Crystal  Space group  Case  Method  Remark  Result  observed
SnZnSeTe  R3m  (11-20) surface, 10.2 Å film  PBEsol  -  surface energy σ 0.19 J/m2  -
T2-MgAl2C2  P-3m1  Ag_Mg, 1/9 substitution  PBE  doubtful  net spin magnetization integrated over the cell 0.998 μB; largest atomic spin magnetic moment 0.149 μB  -
rhombohedral Sc2GaAlO6  R3  Hf_Sc (site 1 of 2), 1/8 substitution  r2SCAN  doubtful: the moment doesn't fit the electron count, so bands are partly filled on this k-mesh  net spin magnetization integrated over the cell 0.692 μB; largest atomic spin magnetic moment 0.079 μB  -
(0 1 0) orthorhombic AgCuS surface  Cmcm  13.4 Å slab  r2SCAN  -  theoretical min. direct gap 0.933 eV  bulk AgCuS (room-temperature orthorhombic (beta), Cmc21): band gap 1.25 eV (powder, 300 K, diffuse reflectance)
(11-20) trigonal Cd4S3Se surface  P3m1  8.5 Å slab  PBE  -  theoretical energy band gap 1.75 eV  -
rhombohedral NaSbTe2  R-3m  v_Te^0, 28 atoms per supercell  PBE0@PBE  -  theoretical max. energy gap near E_F 1.594 eV; theoretical HOMO-LUMO gap 1.594 eV  undoped NaSbTe2 (alloy, Fm-3m): band gap 0.47 eV
rhombohedral SnGe3  R3m  -  PBE  -  cell volume per atom 27.0 Å³ per atom  -
rhombohedral RuVO3  R3c  -  PET-OMat-S (machine-learned potential)  -  cell volume per atom 10.5 Å³ per atom  -
Ir2AgCu2Al5  Cm  neutral Cu vacancy (10-fold site), 30-atom cell  r2SCAN  -  density of states within about 0.4 eV of the Fermi energy 0.351 states/eV per atom  -
As2Sb2Se3Te3  Cm  -  PBE+D3(BJ)  -  average interlayer distance d 5.983 Å  -
(0 0 1) fcc Ag surface  -  10.3 Å slab  r2SCAN  -  WF 4.14 eV  work function 4.64 eV (fcc, single crystal, (001) face)
MnO  -  (110) film, about 9 Å thick, with cadmium in place of the outermost manganese  PBE  -  WF 4.37 eV  -
trigonal In3As2Sb  P3m1  v_As^0 (site 1 of 2), 24 atoms per supercell  r2SCAN  -  theoretical HOMO-LUMO gap 0.000 eV  -
rhombohedral Tl3AsSe3  R3m  Ti_Tl, 1/12 substitution  r2SCAN  -  mean distance between the dopant and its 3 nearest neighbours 2.502 Å; relative variation of the volume per atom -2.231 %  -
monoclinic Sn4S3Se5  Pm  Bi_S (site 1 of 3), 1/6 substitution  r2SCAN+D3(BJ)  -  lattice parameter along the a axis 6.002 Å; b-axis length 3.836 Å; cell parameter along the c axis 13.23 Å; mean distance between the dopant and its 3 nearest neighbours 3.000 Å; relative variation of the volume per atom 0.856 %  -
LiF  Fm-3m  neutral F interstitial, 32-atom cell, Li-rich  PW91  doubtful: it includes the strain energy of another functional's geometry  formation energy E_f 8.37 eV  -
(11-20) trigonal CdSnP2 surface  P3m1  8.3 Å slab  WC  -  ionisation energy 5.09 eV  -
β-TaNO  P21/c  Mo substituting for Ta, 1 in 8  PBE  -  net spin magnetization integrated over the cell 1 μB  -
MgAu2PbSn2  R3m  -  MACE-MPA-0 (machine-learned potential)  -  formation energy -0.26 eV atom⁻¹  -
NiIr3  Pm-3m  -  PBE  -  D_calc 19.09 g/cm³; average nearest-neighbor distance ⟨d_NN⟩ 2.693 Å; lattice parameter along the a axis 3.809 Å; mean bond length at the Ir site for 12-fold coordination 2.693 Å; mean bond length at the Ni site for 12-fold coordination 2.693 Å  -
GaAlPSb  R3m  Ge substituting for P, 1 in 7  LDA  doubtful: it includes the strain energy of another functional's geometry  ΔE_sub 0.76 eV  -
(1 0 0) orthorhombic Cd4ZnS3Se2 surface  Imm2  6.2 Å slab  PET-OMAD-S (machine-learned potential)  -  surface energy σ 0.40 J/m2  -
orthorhombic SnGeSe2  Pmc21  -  PBE  -  theoretical min. direct gap 0.920 eV  -
rhombohedral PbSnGeTe4  R3m  sheet, 2-layer-thick film  rev-vdW-DF2  -  average nearest-neighbor distance ⟨d_NN⟩ 2.985 Å; thickness between the outermost atoms 24.99 Å; average interlayer distance d 13.80 Å  -